First-principles data

| crystal | symmetry | experiment | theory | calculated E_gap [eV] |
|---|---|---|---|---|
| Sr3Sc2O6 | #167 | - | DFT-r2SCAN | 4.05 |
| Al2O3 | #9 | Al2O3 (phase not stated): band gap 8.8 eV (direct) | DFT-HSE06 | 5.70 |
| Hg3Se2Cl2 | #199 | band gap 3.2 eV (diffuse reflectance) | r²SCAN+rVV10 | 2.22 |
| orthorhombic CaVO3 | Pnma | - | DFT-HSE06 | 1.66 |
| LiCl | #186 | LiCl (rock-salt, Fm-3m): band gap 9.5 eV (approximate) | DFT-HSE06 | 7.35 |
| LiNi3AlO5 | #8 | - | DFT-HSE06 | 4.88 |
| Sc5AlSe4 | #87 | - | DFT-r2SCAN | 0.00 |
| HfZrSeS5 | #6 | - | DFT-HSE06 | 1.77 |